Computed values

At the r2SCAN level, SrAu2Al2 (P4/nmm) shows a phonon-limited resistivity at 300 K of 24.4 μΩ cm.
At the r2SCAN level, ScHoB₄ (#55) shows a phonon-limited resistivity at 300 K of 56.3 μΩ cm.
At the PBEsol level, CaYNiH5 (I4mm) shows a phonon-limited resistivity at 300 K of 10.6 μΩ cm.
According to r2SCAN, Al₂ZnHf (#152) has a phonon-limited resistivity at 300 K of 7.8 μΩ cm.
At the r2SCAN level, Hg₂Pd (#123) shows a phonon-limited resistivity at 300 K of 17.3 μΩ cm.
At the PBEsol level, CuBaP (#194) shows a phonon-limited resistivity at 300 K of 48.5 μΩ cm.
At the PBEsol level, Au₂BaH₂ (#187) shows a phonon-limited resistivity at 300 K of 34.0 μΩ cm.
According to r2SCAN, Pt₃Ni₃Zr₂ (#187) has a phonon-limited resistivity at 300 K of 16.2 μΩ cm.
At the r2SCAN level, Al₂CuHo (#166) shows a phonon-limited resistivity at 300 K of 36.8 μΩ cm.
At the r2SCAN level, CaHo3Ni4B16 (I-4m2) shows a phonon-limited resistivity at 300 K of 31.0 μΩ cm.
According to PBEsol, Al₃PdLa (#107) has a phonon-limited resistivity at 300 K of 26.0 μΩ cm.
At the r2SCAN level, GaZnPt₆ (#225) shows a phonon-limited resistivity at 300 K of 29.4 μΩ cm.
At the r2SCAN level, spinel copper cobalt sulfide shows a phonon-limited resistivity at 300 K of 93.2 μΩ cm. When it is measured, the resistivity is 400 μΩ cm (295 K, room-temperature literature value).
According to r2SCAN, Pd₃Zr (#221) has a phonon-limited resistivity at 300 K of 17.3 μΩ cm.
According to r2SCAN, AuYSi (#187) has a phonon-limited resistivity at 300 K of 31.9 μΩ cm.
At the PBEsol level, AlKGe (#129) shows a phonon-limited resistivity at 300 K of 87.6 μΩ cm.
At the PBEsol level, AlZr₂C MAX phase (#194) shows a phonon-limited resistivity at 300 K of 20.1 μΩ cm.
According to PBEsol, Hg₂MgCa (#225) has a phonon-limited resistivity at 300 K of 11.2 μΩ cm.
At the PBEsol level, CdPd₅P (#123) shows a phonon-limited resistivity at 300 K of 10.7 μΩ cm.
At the PBEsol level, Hf2S (P-3m1) shows a phonon-limited resistivity at 300 K of 22.4 μΩ cm.
According to r2SCAN, GaY₃N (#221) has a phonon-limited resistivity at 300 K of 27.2 μΩ cm.
According to r2SCAN, B2 ZnY (#221) has a phonon-limited resistivity at 300 K of 38.6 μΩ cm. Experimentally, it has a resistivity of 30 μΩ cm (β' (ordered beta-brass type), single crystal, 298 K, approximate value).
At the r2SCAN level, NiMgAs (#129) shows a phonon-limited resistivity at 300 K of 33.9 μΩ cm.
According to PBEsol, Hf₄C₃N (#221) has a phonon-limited resistivity at 300 K of 13.2 μΩ cm.